Calculated properties

Formula; Symmetry; Functional; Remark; Volume [A^3/atom]; experiment
Bi2O2Se; Fmmm; DFT (PBEsol); -; 18; Bi2O2Se (I4/mmm): volume 18.49 Å³/atom (diffraction)
trigonal Ti₂NCl; #164; MACE-MPA-0 (machine-learned potential); doubtful: it relaxed to a cell whose proportions differ from the given one's by over 8%; 13; -
Al3PAs2; P3m1; DFT (r2SCAN); -; 22; -
C49 TiSi₂; #63; PET-OMat-S (machine-learned potential); -; 14; TiSi2 (Fddd): volume 14.14 Å³/atom (diffraction)
rhombohedral HfCaO₂F₂; #160; SevenNet-l3i5 (machine-learned potential); -; 12; -
InAlS3; R3c; DFT (PBEsol); -; 19; -
In2GaSb2As; Cm; MACE-MPA-0 (machine-learned potential); -; 32; -
monoclinic Al₄Ga₂P₃Sb₃; #6; PBE+D3(BJ); -; 24; -
monoclinic AlGa₂InP₄; #5; DFT (PBE); -; 23; -
4H-Ge; #194; PET-OMat-S (machine-learned potential); -; 24; Ge (Fd-3m): volume 22.64 Å³/atom (298 K, diffraction)
orthorhombic Ga₂BAsSb₂; #44; DFT (PBEsol); -; 23; -
hexagonal CrMo₃N₄; #187; SevenNet-l3i5 (machine-learned potential); -; 10; -
ReWMoO9; P2/m; MACE-MPA-0 (machine-learned potential); -; 15; -
Pb4SnTe4S; C2/m; MACE-MPA-0 (machine-learned potential); -; 33; -
orthorhombic Hf₃SnO₈; #71; DFT (PBEsol); -; 12; -
CoNiPd2; Pmm2; EAM (force field); -; 13; -
tetragonal TiHfSi₂O₈; #119; MACE-MPA-0 (machine-learned potential); -; 11; -
α-SnO; -; DFT-LDA; -; 17; volume 17.46 Å³/atom (diffraction)
m-ZrLi₂O₃; -; SevenNet-0 (machine-learned potential); -; 10; -
GeSiO4; P21/c; PET-OMAD-S (machine-learned potential); -; 9; -
cubic CdO; #225; SevenNet-0 (machine-learned potential); -; 14; volume 12.95 Å³/atom (diffraction)
tetragonal HgNi₂Si; #123; SevenNet-l3i5 (machine-learned potential); -; 13; -
triclinic Ba₃B₆Sn₂O₁₆; #2; DFT (PBEsol); -; 12; -
RuSi; R-3m; PW91; -; 13; -
orthorhombic TiHfGe₂O₈; #71; r2SCAN+rVV10; -; 10; -
orthorhombic ordered Ga₀.₅Al₀.₅As; #31; PET-MAD-S 1.6 (machine-learned potential); -; 23; -
hexagonal NbNaO₂; #194; SevenNet-0 (machine-learned potential); -; 11; volume 11.01 Å³/atom (diffraction)
cubic ordered Cs₀.₂₅Rb₀.₇₅H; #221; DFT (PBEsol); -; 27; -
monoclinic PtHf₄S₈Se₂; #8; PBE+D3(BJ); -; 22; -
tetragonal ordered Al₀.₅In₀.₅N; #115; revTPSS; -; 13; -
tetragonal PdF₄; #109; DFT (PBE); -; 13; PdF4 (Fdd2): volume 12.57 Å³/atom (diffraction)
orthorhombic ordered SnS₁.₅Se₀.₅; #26; PET-OMat-S+D3(BJ) (machine-learned potential); -; 24; -